DFT results

Crystal	Symmetry	Case	experiment	Method	Remark	Result
AlNbO4 (aluminum niobate)	P-4m2	-	-	HSE06@PBE	-	computed bandgap 4.33 eV
Ge2Sb2Te5	P1	P1 order with 50% unlike pairs	Ge2Sb2Te5 (layered tetradymite-like, P-3m1): formation enthalpy = -96.16 kJ/mol (298 K, silver-saturated, extrapolated from 455-505 K, EMF of galvanic cells)	DFT (PBE)	-	formation energy -0.08 eV atom⁻¹
Fe2CoPd	P4/mmm	on the lattice of Fe2CoNi	-	DFT (PBE)	-	computed bandgap 0.00 eV
MoWS4	-	sheet	-	MACE-MPA-0 (machine-learned potential)	-	formation energy -0.86 eV atom⁻¹
8H-silicon carbide	P63mc	-	volume = 10.34 Å³/atom (8-layer polytype, diffraction)	MACE-MPA-0 (machine-learned potential)	-	V/N 10.6 Å³ per atom
KLaTi2O6	I-42m	uniaxial strain ∥ [001]: -1%	-	DFT (PBEsol)	-	V/N 11.7 Å³ per atom
ordered Nb0.25Ta0.75Co2	P3m1	-	-	DFT (PBE)	doubtful: it includes the strain energy of another functional's geometry	formation energy -0.17 eV atom⁻¹
ordered InP0.25Sb0.75	Pmm2	-	-	SCAN	doubtful: it includes the strain energy of another functional's geometry	formation energy -0.19 eV atom⁻¹
ZrGeO4	Pmmm	-	ZrGeO4 (I41/a): bulk modulus = 238 GPa (high-pressure angle-dispersive powder X-ray diffraction)	DFT (PBE)	-	bulk modulus 188 GPa
MnCl2 (manganese chloride)	Fm-3m	-	-	rSCAN	not the ground state	total magnetic moment per atom 1.67 μB per atom
InGaPAs	Pmm2	-	-	PET-OMat-S (machine-learned potential)	-	formation energy -0.28 eV atom⁻¹
ordered Hf1.5Zr0.5N	Amm2	under biaxial strain of -2% in the (001) plane	-	DFT (PBE)	-	maximum distance from Hf to its first-shell neighbors 2.259 Å; strain perpendicular to the (001) plane 1.257 %
NbZr2N3	P-3m1	on the lattice of HfZr2N3	-	DFT (PBEsol)	-	N(E) within ~0.2 eV of EF 0.388 states/eV per atom; orientationally averaged unscreened plasma frequency 7.838 eV; in-plane Drude plasma frequency 7.989 eV; free-carrier plasma energy in the c direction 7.526 eV; directionally averaged resistivity–mean free path product 7.209 10⁻¹⁶ Ω m²; basal-plane ρλ 6.785 10⁻¹⁶ Ω m²
ordered SnS1.5Se0.5	P3m1	keeping the W2S3Se lattice	-	r2SCAN meta-GGA	-	N(E) within ~0.2 eV of EF 0.427 states/eV per atom
cubic perovskite rubidium calcium bromide	-	-	-	PBE+D3(BJ)	-	formation energy -2.18 eV atom⁻¹
neighborite (sodium magnesium fluoride)	-	-	-	r2SCAN meta-GGA	-	static k value 6.8
WMo3Te8	P-6m2	-2.4% biaxial strain in the (0001) plane	-	DFT (PBE)	-	computed bandgap 0.75 eV
NiGe2	Cmce	-2% biaxial strain in the (001) plane	-	DFT (PBEsol)	-	N(E) within ~0.4 eV of EF 0.355 states/eV per atom; direction-averaged in-plane stress σip (positive for tension) -4.983 GPa
SnSi2Ge3	I-4m2	-	-	GFN1-xTB (tight binding)	-	V/N 24.5 Å³ per atom
La2PtAlSn2	Imm2	under biaxial strain of +2.4% in the (001) plane	-	rev-vdW-DF2	-	N(E) within ~0.2 eV of EF 0.698 states/eV per atom; elastic strain energy 9.899 meV/atom; direction-averaged in-plane stress σip (positive for tension) 2.352 GPa
SnC	R3m	-	-	DFT (PBE)	-	formation energy 0.75 eV atom⁻¹
CdZnNCl	P3m1	-	-	PBE0	-	computed bandgap 0.83 eV
TaNbVN3	P-6	-4.5% biaxial strain in the (0001) plane	-	DFT (PBE)	-	elastic strain energy 91.95 meV/atom; direction-averaged in-plane stress σip (positive for tension) -31.33 GPa
BiS2 (bismuth disulfide)	P63/mmc	-	-	r²SCAN+D3(BJ)	-	V/N 24.1 Å³ per atom